With r2SCAN meta-GGA, we obtain for Al6Os2Ni3 [Immm] a net magnetic moment of 0.0 μB/atom.
Calculations on ordered GaSb0.5P0.5 [I-42d] with r2SCAN+rVV10 yield a volume of 24 Å³/atom.
Calculations on ordered Ge0.75Si0.25O2 [I-42m] with r2SCAN meta-GGA yield a volume of 11 Å³/atom.
Calculations on V26Sc6C27 [Pm-3m] with r2SCAN meta-GGA yield a volume of 10 Å³/atom.
Calculations on the (10-12) surface of Tl4AlBr3Cl4 [P63] with r2SCAN+rVV10 yield a surface energy of 0.2 J/m2.
With r2SCAN+U, we obtain for Ni2MgO4 [Pmma] a bulk modulus of 152 GPa.
Calculations on LaCuTeSe [P21/c] (elements: metals) with r2SCAN+rVV10 (remark: another defect is cheaper) yield an energy of the cheapest swap of two unlike atoms of 2.58 eV.
With HSE06 hybrid DFT, we obtain for Ag3VO4 [C2/c] a theoretical band gap of 2.0 eV.
With r2SCAN meta-GGA, we obtain for Pd2Ir5(0001) surface [R-3m] a work function of 5.0 eV.
Calculations on ZnAuRh [P4/nmm] with r2SCAN meta-GGA yield a volume of 15 Å³/atom.
With r2SCAN meta-GGA, we obtain for β-ZnOHCl a bulk modulus of 44 GPa.
Calculations on In2PdY [Cmcm] with r2SCAN meta-GGA yield a density of 8.02 g/cm³, an energy above competing phases of 8 meV/atom, a cohesive energy of 4.02 eV/atom and a states at Fermi level of 0.39 per eV per atom.
Calculations on Pa2CdO6 [P-31m] with HSE06 hybrid DFT yield a formation energy of -3.0 eV/atom.
Calculations on SnInCuS4 [Imma] with r2SCAN meta-GGA yield a theoretical band gap of 0.7 eV. Measurements on SnInCuS4 (alloy, Fd-3m) find a band gap of 1.52 eV (UV-vis-NIR spectroscopy).
Calculations on Sc2Ag2Ba3O5Te2 [I4/mmm] with r2SCAN meta-GGA yield a theoretical band gap of 1.9 eV.
With r2SCAN meta-GGA, we obtain for TcBa4O6 [P4/mmm] a net magnetic moment of 0.0 μB/atom.
With HSE06 hybrid DFT, we obtain for CdCl2 (cadmium dichloride) [P-3m1] a theoretical least direct gap of 5.13 eV and a theoretical band gap with spin-orbit coupling of 4.97 eV. As measured, CdCl2 (R-3m) has a band gap of 6.4 eV (single crystal, near-normal-incidence reflectance). As measured, CdCl2 (phase not stated) has a band gap of 6.7 eV (35 K, approximate, onset of interband transition above exciton peak, reflectance).
With r2SCAN meta-GGA, we obtain for ZnLa2O2 [I4/mmm] a bulk modulus of 57 GPa.
With r2SCAN meta-GGA, we obtain for Al2Ag3Ba [Cmcm] a net magnetic moment of 0.0 μB/atom.
With r2SCAN+rVV10, we obtain for YSbO3 [R-3] a theoretical band gap of 3.6 eV.
Calculations on Na2Se (disodium selenide) [P6_3/mmc] with HSE06+D3 yield a volume of 24 Å³/atom. Measurements on Na2Se (Fm-3m) find a volume of 26.31 Å³/atom (diffraction).
Calculations on TaAcO4 [P2/c] with r2SCAN+rVV10 yield a net magnetic moment of 0.0 μB/atom.
With r2SCAN meta-GGA, we obtain for MgZrF6 (magnesium fluorozirconate) [P312] a net magnetic moment of 0.0 μB/atom.
Calculations on the neutral Vac(N) defect in BeNaN [P6_3/mmc] with r2SCAN meta-GGA (remark: unsure) yield a change of the net moment by a vacancy of 0.00 μB.